Relaxed structures from a DFT study of Fe on Ti's site in BaTiO3 (R3m)

They can include metastable forms and reference structures, such as a clean host or a free molecule. Learned potentials proposed many of the starting structures, and made any amorphous part.

A periodic cell (Ba26FeO78Ti25, charge +1, atomic moments summing to 2.8 μB), relaxed in r2SCAN with forces of up to 0.13 eV/Å left:
130
Lattice="-2.8399 11.4772 -4.6628 -8.5196 -1.6396 -9.3255 -5.6797 6.5584 9.3255" pbc="T T T"
Ba -11.363 9.835 -13.925
O -9.916 4.123 -11.542
O -10.057 9.081 -11.429
Fe -11.352 9.839 -10.469
Ba -8.532 8.203 -9.296
O -8.526 3.257 -9.222
O -9.968 5.76 -9.214
O -11.363 8.199 -9.207
O -9.964 10.641 -9.219
O -12.78 10.654 -9.205
O -7.145 10.662 -9.207
O -14.194 13.082 -9.213
Ti -8.524 1.702 -8.247
Ti -11.365 6.551 -8.222
Ti -8.518 11.471 -8.212
Ba -8.521 4.926 -6.971
Ba -11.367 9.83 -6.972
Ba -5.677 9.832 -6.978
O -9.95 2.457 -6.881
O -7.1 2.457 -6.881
O -11.357 4.888 -6.891
O -5.688 4.88 -6.881
O -12.805 7.384 -6.878
O -9.926 7.386 -6.88
O -7.132 7.389 -6.876
O -8.532 9.804 -6.879
O -12.754 12.307 -6.878
O -9.965 12.301 -6.884
O -8.522 -0.135 -6.765
Ti -11.361 3.271 -5.895
Ti -5.684 3.274 -5.896
Ti -8.541 8.181 -5.902
Ti -11.348 13.104 -5.904
Ba -8.522 1.626 -4.637
O -9.92 4.112 -4.553
Ba -5.678 6.544 -4.648
Ba -11.37 6.552 -4.636
O -7.084 9.027 -4.555
Ba -14.203 11.46 -4.648
Ba -8.529 11.478 -4.64
O -12.802 13.947 -4.557
O -5.694 1.594 -4.544
O -7.128 4.109 -4.548
O -4.242 4.106 -4.547
O -8.525 6.531 -4.547
O -12.76 9.027 -4.543
O -9.965 9.025 -4.543
O -4.29 9.038 -4.522
O -5.681 11.44 -4.524
O -11.361 11.45 -4.546
O -9.917 13.946 -4.549
O -15.592 13.956 -4.525
Ti -8.524 4.909 -3.566
Ti -2.843 4.922 -3.566
Ti -11.364 9.83 -3.567
Ti -5.74 9.8 -3.58
Ti -14.144 14.725 -3.584
Ba -11.364 3.281 -2.32
Ba -5.679 3.28 -2.314
Ba -14.204 8.189 -2.315
Ba -8.537 8.188 -2.299
Ba -2.845 8.218 -2.302
Ba -11.345 13.107 -2.305
Ba -5.661 13.103 -2.299
O -4.249 0.817 -2.223
O -8.518 3.247 -2.216
O -2.842 3.243 -2.207
O -12.764 5.747 -2.202
O -9.973 5.747 -2.208
O -7.075 5.762 -2.219
O -4.287 5.759 -2.217
O -11.372 8.169 -2.205
O -5.677 8.194 -2.218
O -12.81 10.684 -2.217
O -9.905 10.666 -2.215
O -7.101 10.66 -2.214
O -14.209 13.117 -2.22
O -8.512 13.083 -2.213
O -12.78 15.578 -2.216
O -4.143 10.725 -2.098
Ti -2.841 1.632 -1.224
Ti -11.368 6.551 -1.22
Ti -5.684 6.558 -1.232
Ti -14.203 11.497 -1.247
Ti -8.516 11.47 -1.228
Ba -8.514 4.926 0.017
Ba -2.851 4.921 0.012
Ba -11.351 9.836 0.017
Ba -5.672 9.84 0.032
Ba -8.517 14.752 0.021
O -4.284 2.465 0.115
O -1.394 2.469 0.138
O -11.37 4.884 0.142
O -5.678 4.89 0.114
O -12.819 7.389 0.143
O -9.921 7.389 0.12
O -7.125 7.389 0.116
O -4.237 7.4 0.113
O -8.52 9.809 0.119
O -12.761 12.309 0.113
O -9.962 12.308 0.117
O -7.066 12.305 0.116
O -11.363 14.727 0.117
Ti -5.674 3.268 1.096
Ti -8.523 8.191 1.101
Ti -11.366 13.115 1.095
Ti -5.679 13.113 1.108
O -7.135 4.106 2.447
O -4.231 4.109 2.446
Ba -11.38 6.546 2.364
Ba -5.685 6.553 2.353
O -5.682 11.445 2.448
Ba -8.521 11.473 2.352
O -7.118 13.949 2.444
O -8.529 6.523 2.453
O -9.974 9.024 2.451
O -7.081 9.026 2.452
O -9.916 13.951 2.453
O -8.521 16.367 2.458
Ti -8.521 4.911 3.432
Ti -5.686 9.827 3.434
Ti -8.523 14.755 3.438
Ba -8.524 8.192 4.685
O -7.083 5.747 4.783
O -4.286 5.747 4.777
O -5.686 8.163 4.784
O -7.128 10.666 4.781
O -8.521 13.089 4.778
Ti -5.682 6.551 5.774
O -7.131 7.384 7.123

A periodic cell (Ba26FeO78Ti25, charge +3, atomic moments summing to 4.6 μB), relaxed in r2SCAN:
130
Lattice="-2.8399 11.4772 -4.6628 -8.5196 -1.6396 -9.3255 -5.6797 6.5584 9.3255" pbc="T T T"
Ba -11.371 9.855 -13.932
O -9.918 4.134 -11.545
O -10.04 9.106 -11.478
Fe -11.402 9.814 -10.479
Ba -8.53 8.217 -9.3
O -11.349 8.352 -9.337
O -12.642 10.609 -9.348
O -14.169 13.117 -9.257
O -8.53 3.262 -9.216
O -9.971 5.798 -9.218
O -9.883 10.695 -9.219
O -7.106 10.677 -9.219
Ti -8.518 1.693 -8.237
Ti -8.502 11.479 -8.232
Ti -11.364 6.407 -8.104
Ba -8.504 4.914 -6.963
Ba -11.344 9.848 -6.988
Ba -5.692 9.857 -6.985
O -9.954 2.468 -6.879
O -7.088 2.466 -6.886
O -5.68 4.89 -6.889
O -11.353 4.954 -6.94
O -12.785 7.424 -6.909
O -9.929 7.412 -6.909
O -7.124 7.395 -6.886
O -8.514 9.814 -6.884
O -12.743 12.311 -6.92
O -9.956 12.326 -6.886
O -8.511 -0.11 -6.813
Ti -5.662 3.269 -5.892
Ti -8.539 8.184 -5.913
Ti -11.338 13.115 -5.917
Ti -11.352 3.16 -5.815
Ba -8.528 11.493 -4.654
Ba -8.496 1.625 -4.632
O -5.665 1.631 -4.557
O -9.921 4.125 -4.565
O -7.129 4.121 -4.551
O -4.233 4.126 -4.558
O -8.527 6.544 -4.563
Ba -5.692 6.546 -4.644
Ba -11.357 6.556 -4.627
O -12.757 9.044 -4.562
O -9.965 9.038 -4.553
O -7.072 9.032 -4.559
O -4.245 9.011 -4.582
Ba -14.199 11.481 -4.633
O -11.361 11.464 -4.56
O -12.813 13.959 -4.562
O -9.916 13.957 -4.555
O -5.668 11.428 -4.541
O -15.597 13.955 -4.547
Ti -8.521 4.908 -3.571
Ti -2.828 4.935 -3.567
Ti -11.363 9.84 -3.583
Ti -14.156 14.738 -3.582
Ti -5.792 9.832 -3.54
Ba -11.366 3.3 -2.302
Ba -5.668 3.285 -2.318
Ba -14.198 8.207 -2.315
Ba -8.539 8.188 -2.307
Ba -2.849 8.222 -2.275
O -7.081 10.648 -2.251
Ba -11.351 13.126 -2.316
Ba -5.677 13.093 -2.297
O -4.229 0.838 -2.221
O -8.521 3.264 -2.227
O -2.832 3.258 -2.22
O -12.766 5.76 -2.216
O -9.979 5.758 -2.21
O -7.07 5.772 -2.223
O -4.282 5.769 -2.221
O -11.374 8.181 -2.214
O -5.664 8.2 -2.241
O -12.813 10.701 -2.22
O -9.898 10.679 -2.221
O -4.152 10.721 -2.183
O -14.211 13.128 -2.222
O -8.507 13.085 -2.216
O -12.773 15.593 -2.226
Ti -2.823 1.646 -1.232
Ti -11.365 6.561 -1.225
Ti -5.676 6.56 -1.239
Ti -14.198 11.505 -1.244
Ti -8.549 11.488 -1.217
Ba -8.51 4.93 0.013
Ba -2.848 4.905 0.018
Ba -11.356 9.839 0.016
Ba -5.668 9.844 0.022
Ba -8.545 14.767 0.028
O -4.283 2.476 0.118
O -1.4 2.476 0.128
O -11.374 4.898 0.129
O -5.672 4.902 0.109
O -12.82 7.394 0.139
O -9.915 7.402 0.11
O -7.119 7.404 0.109
O -4.228 7.427 0.109
O -8.508 9.823 0.102
O -12.753 12.315 0.108
O -9.943 12.308 0.098
O -7.03 12.32 0.099
O -11.356 14.726 0.114
Ti -5.678 3.278 1.09
Ti -8.516 8.198 1.084
Ti -11.37 13.119 1.099
Ti -5.807 13.145 1.261
O -7.129 4.116 2.445
O -8.515 6.537 2.438
Ba -5.687 6.544 2.355
Ba -11.364 6.562 2.365
O -9.96 9.039 2.439
O -7.052 9.054 2.44
Ba -8.537 11.475 2.359
O -5.646 11.491 2.39
O -7.051 13.923 2.374
O -9.897 13.956 2.446
O -8.509 16.365 2.445
O -4.22 4.127 2.452
Ti -8.525 4.928 3.423
Ti -5.668 9.818 3.439
Ti -8.633 14.83 3.533
Ba -8.511 8.208 4.68
O -5.663 8.195 4.747
O -7.064 5.766 4.775
O -4.275 5.761 4.771
O -7.113 10.694 4.763
O -8.505 13.102 4.762
Ti -5.672 6.564 5.765
O -7.114 7.398 7.107

A periodic cell (Ba12FeO36Ti11, charge +3, net moment 5 μB), relaxed in HSE06 with forces of up to 0.14 eV/Å left:
60
Lattice="-5.6797 6.5584 -4.6628 2.8399 8.198 4.6628 5.6797 6.5584 -4.6628" pbc="T T T"
Ba -0.034 9.903 -6.982
O -2.84 9.815 -6.884
O -1.292 12.383 -6.892
O -0.009 14.634 -6.871
O 1.446 17.246 -6.907
O 2.828 9.795 -6.841
O 1.35 12.364 -6.847
Fe -0.015 13.122 -5.953
Ti 2.762 8.38 -5.733
O -0.03 11.662 -4.694
O -1.12 13.743 -4.658
O 1.378 13.935 -4.669
Ba 5.667 6.573 -4.628
O 4.242 9.038 -4.582
O 1.413 9.066 -4.595
Ba 2.804 11.535 -4.631
O 2.84 16.409 -4.55
O -2.831 6.543 -4.549
O 2.806 6.517 -4.543
O -1.354 9.064 -4.533
O 4.125 13.991 -4.55
Ti 5.665 9.901 -3.631
Ti 2.978 14.942 -3.457
Ti -0.104 9.678 -3.367
Ba -2.896 8.204 -2.329
O -0.011 8.227 -2.257
Ba 2.854 8.181 -2.261
O -1.411 10.673 -2.273
O 4.235 10.661 -2.253
Ba 0.005 13.118 -2.276
Ba 5.647 13.144 -2.329
O 1.379 15.585 -2.268
O 4.237 15.6 -2.255
O -1.388 5.784 -2.199
O 1.355 5.777 -2.21
O 1.44 10.674 -2.244
O -2.814 13.072 -2.237
O 2.822 13.058 -2.209
O -1.378 15.583 -2.233
Ti -2.889 11.506 -1.28
Ti 2.83 11.467 -1.311
Ti -0.014 16.386 -1.315
Ti -0.01 6.468 -1.235
Ba 2.844 4.925 -0.011
Ba 5.662 9.839 -0.02
Ba -0.009 9.886 0.034
Ba 2.817 14.745 0.001
O 1.332 2.523 0.115
O -0.036 4.923 0.08
O 1.465 7.385 0.123
O 2.88 9.732 0.116
O -1.379 12.34 0.122
O 1.374 12.315 0.127
O 4.284 12.304 0.09
O 7.056 12.322 0.074
Ti 0.005 13.136 1.031
Ti 5.633 13.088 0.993
Ti 2.631 8.291 1.245
Ba 2.832 11.472 2.31
O 1.427 9.006 2.386

A periodic cell (Ba12FeO36Ti11, charge +2, net moment 4 μB), relaxed in HSE06 with forces of up to 0.13 eV/Å left:
60
Lattice="-5.6797 6.5584 -4.6628 2.8399 8.198 4.6628 5.6797 6.5584 -4.6628" pbc="T T T"
Ba 0.006 13.137 -9.286
Ba 0.001 9.854 -6.958
O -2.858 9.823 -6.868
O 2.803 9.818 -6.885
O 1.261 12.366 -6.903
O -1.341 12.354 -6.823
O -0.027 14.627 -6.829
Fe 0.017 13.09 -5.942
Ti 2.986 8.298 -5.811
Ba 0.015 6.558 -4.661
Ba 2.843 11.495 -4.671
O 0.054 11.732 -4.665
O 1.198 13.743 -4.681
Ba -0.003 16.377 -4.674
O 4.207 9.007 -4.617
Ba -2.774 11.513 -4.626
O 4.173 13.945 -4.563
O 2.746 16.287 -4.557
O -2.858 6.513 -4.53
O 2.813 6.513 -4.536
O -1.356 9.125 -4.527
O 1.356 9.067 -4.531
Ti 5.814 9.964 -3.535
Ti 0.02 9.65 -3.429
Ti 3.01 14.834 -3.43
Ba 0.021 3.298 -2.323
O -1.45 5.742 -2.261
Ba -2.854 8.205 -2.293
O -0.021 8.205 -2.255
Ba 2.896 8.177 -2.311
O 7.016 10.631 -2.3
O 4.195 10.666 -2.257
Ba 5.706 13.143 -2.3
Ba -0.03 13.157 -2.309
O 4.196 15.56 -2.288
O 1.349 5.786 -2.195
O -1.469 10.701 -2.213
O 1.416 10.693 -2.234
O -2.884 13.063 -2.196
O 2.797 13.085 -2.248
O -1.423 15.619 -2.222
O 1.337 15.59 -2.217
Ti 2.828 11.466 -1.321
Ti -0.027 16.417 -1.288
Ti 0.07 6.54 -1.167
Ti -2.723 11.564 -1.164
Ba 0.006 9.868 0.046
O 1.356 2.49 0.112
O -0.013 4.914 0.074
O 1.348 7.394 0.074
O 4.112 7.453 0.136
O 2.789 9.828 0.107
O -1.46 12.275 0.078
O 1.371 12.335 0.097
O 4.28 12.313 0.1
O 7.041 12.301 0.121
Ti 5.654 13.079 1.023
Ti 2.825 8.26 1.07
Ti 0.136 13.152 1.099
O 1.346 9.051 2.444

A periodic cell (Ba12FeO36Ti11, charge +1, net moment 3 μB), relaxed in HSE06 with forces of up to 0.37 eV/Å left:
60
Lattice="-5.6797 6.5584 -4.6628 2.8399 8.198 4.6628 5.6797 6.5584 -4.6628" pbc="T T T"
Ba 0.006 13.115 -9.289
Ba -0.003 9.866 -7.002
O -2.849 9.834 -6.887
O 2.84 9.815 -6.888
O 1.427 17.238 -6.89
O -1.253 12.394 -6.733
O 1.292 12.386 -6.749
O 0.01 14.598 -6.746
Fe 0.038 13.13 -5.809
Ba -2.803 11.491 -4.676
Ba 2.817 11.498 -4.68
Ba 0.017 16.362 -4.662
O 1.378 9.043 -4.573
O 4.295 9.037 -4.553
O -1.386 9.054 -4.552
O 1.401 13.927 -4.557
O 4.209 13.965 -4.572
O 2.823 16.341 -4.551
O -2.836 6.514 -4.53
O 2.838 6.51 -4.543
O 0.008 11.465 -4.531
O -1.434 13.953 -4.526
Ti 5.677 9.931 -3.651
Ti 0.008 9.831 -3.62
Ti 2.875 14.773 -3.602
Ba -0.003 13.129 -2.354
Ba 5.686 13.146 -2.355
Ba -2.857 8.197 -2.337
Ba 2.87 8.175 -2.348
O 4.271 15.585 -2.256
O -1.394 5.748 -2.241
O 1.401 5.757 -2.243
O 0.001 8.156 -2.242
O 4.256 10.645 -2.249
O -1.471 10.687 -2.207
O 1.468 10.652 -2.232
O -2.855 13.084 -2.206
O 2.848 13.051 -2.237
O -1.393 15.616 -2.2
O 1.368 15.609 -2.214
Ti 0.006 6.56 -1.325
Ti 2.851 11.444 -1.322
Ti -2.849 11.486 -1.286
Ti -0.005 16.403 -1.279
Ti 5.69 16.409 -1.282
Ba 2.844 14.778 -0.051
Ba 0.002 9.824 -0.028
O 1.372 2.496 0.14
O -0.001 4.904 0.077
O 1.463 7.396 0.1
O 2.853 9.794 0.105
O -1.376 12.323 0.142
O 1.402 12.303 0.073
O 4.285 12.298 0.073
O 7.055 12.326 0.139
Ti 2.844 8.194 1.044
Ti 0.079 13.077 1.005
Ti 5.603 13.064 1.012
Ba 2.843 11.453 2.317
O 1.369 9.053 2.441

A periodic cell (Ba12FeO36Ti11, net moment 4 μB), relaxed in HSE06 with forces of up to 0.13 eV/Å left:
60
Lattice="-5.6797 6.5584 -4.6628 2.8399 8.198 4.6628 5.6797 6.5584 -4.6628" pbc="T T T"
Ba 0.013 13.076 -9.281
Ba 0.022 9.861 -6.983
O -2.81 9.796 -6.899
O 2.829 9.755 -6.888
O 1.396 12.306 -6.891
O 1.45 17.239 -6.931
O -1.231 12.372 -6.802
Fe 0.095 13.056 -5.815
Ba -2.789 11.452 -4.676
Ba 2.844 11.476 -4.678
O 1.308 13.849 -4.713
Ba 0.03 16.336 -4.701
O -2.844 6.491 -4.558
O 2.854 6.48 -4.551
O -1.386 8.969 -4.561
O 1.394 8.964 -4.566
O 4.25 9.009 -4.642
O -1.435 13.948 -4.565
O 4.197 13.94 -4.557
O 1.395 18.85 -4.55
O 0.006 11.348 -4.505
O 2.812 16.316 -4.547
Ti 0.017 9.727 -3.59
Ti 5.751 9.743 -3.54
Ti 2.995 14.815 -3.483
O 5.679 8.326 -2.366
Ba 0.019 13.076 -2.377
Ba 5.714 13.085 -2.368
Ba 2.884 8.138 -2.334
Ba -2.82 8.15 -2.298
O 4.213 10.693 -2.258
O 4.227 15.524 -2.289
O 1.372 15.555 -2.251
O -1.362 5.724 -2.24
O 1.432 5.72 -2.241
O 0.018 8.143 -2.226
O -1.466 10.646 -2.2
O 1.47 10.629 -2.218
O -2.815 13.066 -2.216
O 2.805 13.063 -2.249
O -1.377 15.582 -2.216
Ti 0.03 6.445 -1.252
Ti 2.841 11.438 -1.306
Ti -2.819 11.462 -1.284
Ti 0.015 16.367 -1.293
Ti 5.793 16.435 -1.202
O 0.006 4.942 0.044
Ba 0.032 9.808 -0.024
Ba 2.843 14.724 0.001
O 1.397 2.491 0.069
O 1.484 7.389 0.113
O 2.863 9.786 0.109
O -1.387 12.28 0.107
O 1.381 12.289 0.111
O 4.302 12.292 0.085
Ti 2.869 8.174 1.044
Ti 5.649 13.047 1.02
Ti 0.01 13.094 1.034
Ba 2.863 11.443 2.33
O 1.373 9.014 2.439

A periodic cell (Ba12FeO36Ti11, charge -1, net moment 5 μB), relaxed in HSE06 with forces of up to 0.13 eV/Å left:
60
Lattice="-5.6797 6.5584 -4.6628 2.8399 8.198 4.6628 5.6797 6.5584 -4.6628" pbc="T T T"
Ba 0.004 13.12 -9.302
Ba 0.001 9.867 -6.996
O 1.462 12.278 -6.952
O -2.838 9.783 -6.882
O 2.844 9.786 -6.882
O 1.47 17.25 -6.885
Fe -0.004 13.123 -5.891
Ba 0 6.552 -4.656
Ba 2.835 11.481 -4.669
O -2.828 6.523 -4.562
O 2.834 6.526 -4.56
O 4.286 9.047 -4.567
O -1.385 9.027 -4.542
O 1.393 9.03 -4.542
O 0.004 11.418 -4.545
O 1.466 13.972 -4.548
O 4.221 13.97 -4.539
O 2.842 16.375 -4.545
Ti 0.008 9.824 -3.593
Ti 5.669 9.786 -3.581
Ti 2.84 14.768 -3.606
O 4.224 5.718 -2.286
Ba -2.854 8.188 -2.336
Ba 2.855 8.203 -2.325
O 5.677 8.251 -2.288
Ba 0.007 13.11 -2.339
Ba 5.676 13.101 -2.338
O -1.377 5.758 -2.217
O 1.38 5.76 -2.22
O 0.003 8.163 -2.204
O -1.45 10.678 -2.22
O 1.45 10.682 -2.211
O 4.221 10.698 -2.219
O -2.828 13.087 -2.214
O 2.834 13.096 -2.215
O -1.383 15.584 -2.213
O 1.393 15.599 -2.221
O 4.288 15.598 -2.217
Ti 0.003 6.525 -1.255
Ti -2.835 11.476 -1.279
Ti 0 16.388 -1.282
Ti 5.677 16.39 -1.28
Ti 2.836 11.517 -1.239
Ba 2.846 4.912 -0.021
Ba 0.011 9.848 -0.014
Ba 5.67 9.845 -0.028
O 1.391 2.491 0.094
O -0.003 4.912 0.101
O 1.456 7.394 0.126
O 4.22 7.398 0.114
O 2.84 9.787 0.132
O -1.381 12.311 0.099
O 1.405 12.312 0.108
O 4.284 12.314 0.111
O 7.068 12.314 0.094
Ti 2.84 8.186 1.061
Ti -0.05 13.147 1.086
Ti 5.732 13.148 1.081
Ba 2.844 11.483 2.315
O 1.386 9.03 2.454

A periodic cell (Ba12FeO36Ti11, charge -2, net moment 4 μB), relaxed in HSE06 with forces of up to 0.14 eV/Å left:
60
Lattice="-5.6797 6.5584 -4.6628 2.8399 8.198 4.6628 5.6797 6.5584 -4.6628" pbc="T T T"
Ba 0.002 13.137 -9.295
Ba -0.006 9.867 -6.97
O 1.504 12.241 -6.997
O -2.851 9.778 -6.91
O 2.848 9.788 -6.896
O 1.475 17.266 -6.904
Fe 0.013 13.11 -5.813
Ba -2.831 11.466 -4.674
O -2.827 6.506 -4.572
O 2.818 6.525 -4.592
Ba -0.006 6.554 -4.641
O -1.41 9.004 -4.55
O 4.275 9.058 -4.597
Ba 2.838 11.49 -4.637
O 1.401 9.009 -4.549
O 0 11.358 -4.504
O 1.5 14.009 -4.51
O 4.23 13.986 -4.542
O 2.843 16.407 -4.546
Ti 2.841 14.791 -3.585
Ti 0.042 9.818 -3.545
Ti 5.634 9.773 -3.523
O 4.137 5.663 -2.367
O 5.68 8.344 -2.37
Ba 0.002 3.286 -2.336
Ba -2.856 8.193 -2.334
Ba 2.858 8.203 -2.315
O 4.241 10.689 -2.274
Ba 0.016 13.113 -2.317
Ba 5.674 13.104 -2.334
O -1.384 5.75 -2.232
O 1.37 5.752 -2.247
O -0.002 8.154 -2.201
O 1.44 10.64 -2.235
O -1.458 10.67 -2.211
O -2.822 13.095 -2.204
O 2.837 13.094 -2.224
O -1.386 15.584 -2.205
O 1.401 15.61 -2.212
O 4.291 15.61 -2.211
Ti -2.838 11.477 -1.263
Ti 5.681 16.398 -1.265
Ti -0.004 6.492 -1.231
Ti 2.843 11.557 -1.177
Ti -0.001 16.423 -1.238
Ba 0.02 9.842 -0.015
Ba 5.667 9.851 -0.019
O 4.228 12.259 0.048
O 1.409 2.498 0.06
O 0.002 4.969 0.06
O 1.47 7.398 0.123
O 4.217 7.406 0.131
O 2.852 9.781 0.117
O -1.38 12.305 0.09
O 1.44 12.268 0.055
O 7.059 12.3 0.069
Ti 2.855 8.19 1.081
Ti -0.085 13.155 1.123
Ti 5.763 13.169 1.108
O 1.388 9.034 2.455

A periodic cell (Ba12FeO36Ti11, charge +4), relaxed in HSE06 with forces of up to 0.17 eV/Å left:
60
Lattice="-5.6797 6.5584 -4.6628 2.8399 8.198 4.6628 5.6797 6.5584 -4.6628" pbc="T T T"
Ba 0 13.099 -9.286
O -2.838 9.803 -6.868
O 2.823 9.827 -6.866
Ba -0.014 9.931 -6.946
O -0.02 14.768 -6.92
O 1.423 17.251 -6.903
O -1.243 12.461 -6.768
O 1.183 12.46 -6.743
Fe -0.002 13.461 -5.992
Ti 2.834 8.383 -5.722
O -1.185 13.809 -4.768
O 1.218 13.912 -4.774
Ba -2.765 11.493 -4.661
Ba 2.755 11.576 -4.661
O 1.452 8.95 -4.601
O 4.242 9.05 -4.615
O 4.18 13.977 -4.551
Ba 0.011 16.427 -4.612
O -2.852 6.502 -4.534
O 2.86 6.503 -4.542
O -1.407 8.957 -4.549
O 2.8 16.359 -4.543
O 1.38 18.883 -4.514
O 0.012 11.265 -4.433
Ti 5.709 9.995 -3.636
Ti -0.045 9.8 -3.536
Ti 3.026 14.877 -3.432
Ba 0.011 13.091 -2.383
Ba 0.026 3.287 -2.323
Ba -2.816 8.209 -2.305
Ba 2.804 8.196 -2.274
O 4.25 10.671 -2.262
O 2.807 13.071 -2.272
Ba 5.682 13.142 -2.318
O 4.241 15.582 -2.288
O -1.41 5.746 -2.243
O 1.405 5.74 -2.231
O 0.014 8.124 -2.188
O -1.468 10.633 -2.186
O 1.482 10.623 -2.197
O -2.803 13.07 -2.223
O -1.38 15.554 -2.214
O 1.369 15.587 -2.242
Ti -0.001 6.537 -1.293
Ti -2.84 11.457 -1.255
Ti 2.859 11.462 -1.325
Ti 0.034 16.386 -1.248
Ba -0.002 9.856 0.013
Ba 2.841 14.756 -0.016
O 1.34 2.507 0.126
O -0.005 4.932 0.073
O 1.521 7.39 0.137
O 2.908 9.754 0.141
O -1.384 12.329 0.137
O 1.407 12.295 0.082
O 4.283 12.318 0.081
Ti 0.113 13.071 1.018
Ti 5.582 13.103 1.04
Ti 2.661 8.312 1.266
O 1.44 9.016 2.393

A periodic cell (Ba12FeO36Ti11, charge +4, net moment 6 μB), relaxed in HSE06 with forces of up to 0.11 eV/Å left:
60
Lattice="-5.6797 6.5584 -4.6628 2.8399 8.198 4.6628 5.6797 6.5584 -4.6628" pbc="T T T"
O -2.843 9.784 -6.885
O 2.829 9.839 -6.907
Ba -0.025 9.91 -6.94
O 1.413 17.229 -6.909
O -0.04 14.651 -6.819
O -1.344 12.44 -6.722
O 1.329 12.475 -6.648
Fe -0.032 13.25 -5.845
Ti 2.823 8.363 -5.718
O 1.301 13.822 -4.768
Ba 0.019 6.596 -4.682
Ba -2.854 11.447 -4.655
O -1.37 13.796 -4.742
O 2.832 6.548 -4.584
Ba 5.666 6.591 -4.634
O -1.389 8.983 -4.554
O 1.446 9.006 -4.63
O 4.231 9.024 -4.619
Ba 2.848 11.528 -4.602
O 4.181 13.994 -4.556
O -2.916 6.379 -4.531
O -0.024 11.37 -4.511
O 2.839 16.423 -4.547
Ti -0.085 9.873 -3.559
Ti 5.699 9.941 -3.621
Ti 3.042 14.916 -3.457
Ba 0.067 3.266 -2.308
Ba -2.826 8.207 -2.332
Ba 2.822 8.248 -2.307
O 4.248 10.658 -2.255
Ba 0.008 13.098 -2.32
Ba 5.667 13.155 -2.339
O -1.379 15.542 -2.267
O 1.369 15.569 -2.275
O 4.245 15.605 -2.29
O -1.395 5.735 -2.245
O 1.408 5.765 -2.234
O 0.018 8.143 -2.222
O -1.462 10.657 -2.222
O 1.462 10.668 -2.223
O -2.828 13.054 -2.211
O 2.825 13.08 -2.249
Ti 0.093 6.615 -1.261
Ti -2.908 11.46 -1.301
Ti 2.845 11.485 -1.324
Ti 0.009 16.394 -1.324
Ba 0.018 9.861 -0.014
Ba 5.674 9.879 0.003
O 1.336 2.472 0.128
O -0.008 4.875 0.093
O 1.441 7.371 0.092
O 2.873 9.749 0.118
O 1.482 12.28 0.116
O 4.307 12.322 0.072
O -1.337 12.44 0.194
O 7.073 12.359 0.15
Ti 5.603 13.125 0.995
Ti 2.653 8.318 1.226
Ti 0.289 13.065 1.178
O 1.438 9.014 2.373

A periodic cell (Ba12FeO36Ti11, charge +4, net moment 4 μB), relaxed in HSE06 with forces of up to 0.16 eV/Å left:
60
Lattice="-5.6797 6.5584 -4.6628 2.8399 8.198 4.6628 5.6797 6.5584 -4.6628" pbc="T T T"
Ba -0.021 13.108 -9.262
Ba -0.037 9.866 -7.003
O -2.85 9.833 -6.898
O 2.806 9.856 -6.926
O 1.425 17.234 -6.946
O -1.318 12.423 -6.768
O -0.008 14.625 -6.77
O 1.218 12.35 -6.654
Fe -0.058 13.187 -5.85
Ba -2.803 11.484 -4.698
Ba 0.019 16.388 -4.669
O 2.787 6.546 -4.567
O 1.362 9.098 -4.572
Ba 2.814 11.532 -4.645
O -0.014 11.556 -4.576
O 4.216 13.986 -4.593
O 2.879 16.43 -4.593
O -2.94 6.369 -4.509
O -1.419 9.009 -4.523
O 4.282 9.063 -4.537
O -1.391 13.908 -4.542
O 1.441 14.011 -4.544
Ti 2.852 14.792 -3.664
Ti -0.029 9.626 -3.478
Ti 5.788 10.048 -3.541
Ba 5.692 13.181 -2.356
O -1.401 5.736 -2.251
Ba -2.898 8.141 -2.334
O -0.004 8.188 -2.276
Ba 2.86 8.166 -2.317
O 4.257 10.611 -2.327
O -1.436 10.707 -2.278
Ba 0.048 13.145 -2.314
O 4.272 15.611 -2.255
O 1.363 5.771 -2.231
O 1.467 10.656 -2.226
O 2.858 13.038 -2.241
O -2.831 13.068 -2.201
O -1.38 15.59 -2.215
O 1.377 15.624 -2.21
Ti 0.037 6.497 -1.261
Ti 2.85 11.445 -1.334
Ti -2.818 11.479 -1.315
Ti 0.003 16.417 -1.327
Ti 5.603 16.355 -1.291
Ba 2.842 14.726 -0.061
Ba 0.037 9.793 -0.018
O 1.263 2.487 0.12
O 0.015 4.961 0.066
O 1.478 7.397 0.095
O 2.889 9.751 0.105
O 1.462 12.258 0.113
O 4.304 12.286 0.057
O 7.053 12.344 0.108
O -1.341 12.396 0.115
Ti 2.889 8.186 1.042
Ti 5.622 13.072 0.969
Ti 0.232 12.982 1.164
Ba 2.894 11.412 2.316
O 1.363 9.096 2.497
